DFT results

Calculations on RuTaZr in I4mm with PET-OMat-S (machine-learned potential) yield a bulk modulus B of 181 GPa.

Calculations on ClHIK in Pm (pressurized to 4 GPa) with r2SCAN+SOC yield an average volume per atom of 25 Å3/atom.

Calculations on CrCuO2 in Cmcm (under uniaxial strain of -3% in the [100] direction) with B3PW91 yield a highest spin moment of any atom of 2.807 μB. In experiments on unstrained CrCuO2 (R-3m), the ordered moment is 2.8 μB (single crystal, for Cr, 5 K, neutron diffraction).

With AK13, we obtain for ordered Mg0.5Zn0.5Se in Pna21 a computed bandgap of 3.8 eV.

Calculations on double antiperovskite I2Na6OS with PBEsol yield an electron band mass of 0.26 m_0.

With PET-MAD-S 1.6 (machine-learned potential), we obtain for AuC6Cu2Na3 in C2/m a bulk modulus B of 48 GPa.

With SevenNet-l3i5 (machine-learned potential), we obtain for stannite Ag2CoS4Sn an average volume per atom of 23 Å3/atom.

Calculations on Al2As2GaInSb2 in Pm with PET-OMAD-S (machine-learned potential) yield a minimum optical phonon frequency ω_min at the Γ point (imaginary modes negative) of 37.06 cm^-1.

Calculations on L12 PdCu3 in Pm-3m (at 1.5 GPa) with PET-MAD-S 1.6 (machine-learned potential) (remark: without LO-TO splitting) yield an ω_max(Γ) of 244 cm^-1.

Calculations on Pb3Ge5 in R3m with PET-MAD-S 1.6 (machine-learned potential) yield a minimum optical phonon frequency ω_min at the Γ point (imaginary modes negative) of 20.84 cm^-1.

Calculations on BeCd3S2Se2 in R3m with r2SCAN+rVV10 yield an average volume per atom of 19 Å3/atom.

With r²SCAN, we obtain for F3InV in Pm-3m ((111) plane strained biaxially by -2%) a net magnetic moment μ of 0.0 μ_B/atom.